DFT results

According to DFT-r2SCAN, Te8 V5 [C2/m, No. 12] has an E$_{form}$ of -0.56 eV atom⁻¹. At the DFT-r2SCAN level, CaTbPt6 [P4/mmm] shows an E$_{form}$ of -0.86 eV atom⁻¹. According to r2SCAN+rVV10, Ga2 Zn1 [Fddd, No. 70] has an E$_{form}$ of 0.09 eV atom⁻¹. According to HSE06+D3, Br3 In1 Mg1 [Pnma, No. 62] has an E$_{form}$ of -1.28 eV atom⁻¹. At the DFT-r2SCAN level, Rb4CdCl6 [R-3c] shows an E$_{form}$ of -2.03 eV atom⁻¹. When Rb4CdCl6 (R-3c) is measured, the formation enthalpy is -2180 kJ/mol (by solution calorimetry). According to r2SCAN+U, B2 Mg1 Mn1 O5 [P$\bar{1}$, No. 2] has an E$_{form}$ of -2.68 eV atom⁻¹. At the DFT-r2SCAN level, Ga2 Mg3 Si2 [Immm, No. 71] shows an E$_{form}$ of -0.04 eV atom⁻¹. At the DFT-r2SCAN level, Ga1 Hg12 [Im$\bar{3}$, No. 204] shows an E$_{form}$ of 0.03 eV atom⁻¹. According to DFT-r2SCAN, Hf2 Pd3 Zn1 [P$\bar{3}$m1, No. 164] has an E$_{form}$ of -0.65 eV atom⁻¹. According to r2SCANh, Mo2 O3 [R$\bar{3}$c, No. 167] has an E$_{form}$ of -1.86 eV atom⁻¹. According to DFT-r2SCAN, Pm2Au5 [Ibam] has an E$_{form}$ of -0.76 eV atom⁻¹. According to DFT-r2SCAN, Al1 Co3 Fe2 [P$\bar{3}$m1, No. 164] has an E$_{form}$ of -0.34 eV atom⁻¹. At the HSE06+D3 level, Ge1 S2 [P6$_{3}$mc, No. 186] shows an E$_{form}$ of -0.30 eV atom⁻¹. In experiments on Ge1 S2 (phase not stated), the formation enthalpy is -125.4 kJ/mol (298 K). At the DFT-r2SCAN level, Ba3 O5 Rh1 [Immm, No. 71] shows an E$_{form}$ of -2.28 eV atom⁻¹. At the DFT-r2SCAN level, Ra3Sc4O9 [R-3m] shows an E$_{form}$ of -3.44 eV atom⁻¹. According to DFT-r2SCAN, Ir2 Pt1 Sc4 [Fd$\bar{3}$m, No. 227] has an E$_{form}$ of -0.75 eV atom⁻¹. According to r2SCAN+rVV10, Sr3In2 [I4/mmm] has an E$_{form}$ of -0.45 eV atom⁻¹. At the DFT-r2SCAN level, PdAu3 [I4/mmm] shows an E$_{form}$ of -0.09 eV atom⁻¹. Experiment gives PdAu3 (alloy, Fm-3m) a formation enthalpy of -32 kJ/mol (298 K, direct reaction calorimetry). At the r2SCAN+rVV10 level, Nd5CuBi3 [P63/mcm] shows an E$_{form}$ of -0.86 eV atom⁻¹. According to DFT-r2SCAN, I1 O4 Pr3 [Cmcm, No. 63] has an E$_{form}$ of -3.35 eV atom⁻¹. According to r2SCANh, K3 Mo1 O4 [Pmn2$_{1}$, No. 31] has an E$_{form}$ of -1.96 eV atom⁻¹. According to r2SCAN+U, Bi1 Fe1 Mn1 O6 Sr1 [R3, No. 146] has an E$_{form}$ of -2.04 eV atom⁻¹. According to r2SCAN+rVV10, Ca2TeSe [R3m] has an E$_{form}$ of -1.78 eV atom⁻¹. According to rev-vdW-DF2, Be3N2 [P63/mmc] has an E$_{form}$ of -1.18 eV atom⁻¹. Experiment gives it a formation enthalpy of -571.1 kJ/mol (hexagonal, 298.15 K).